formula & symmetry & method & bulk modulus [GPa] & experimental value \\
\hline
orthorhombic BeN$_{2}$Si & - & r²SCAN+D4 & 240 & - \\
LiN$_{3}$ & C2/m & HSE06+D3, Reuss's bound, as under hydrostatic pressure & 34 & bulk modulus 19.1 GPa (equation of state) \\
zinc blende CdS & F$\bar{4}$3m & GGA-PBEsol & 61 & CdS (hexagonal, P63mc): bulk modulus 59 GPa (293 K, polycrystal average from single-crystal data) \\
B1 PbS & - & r²SCANh & 60 & bulk modulus 59.33 GPa (rock salt, single crystal, from stiffness constants) \\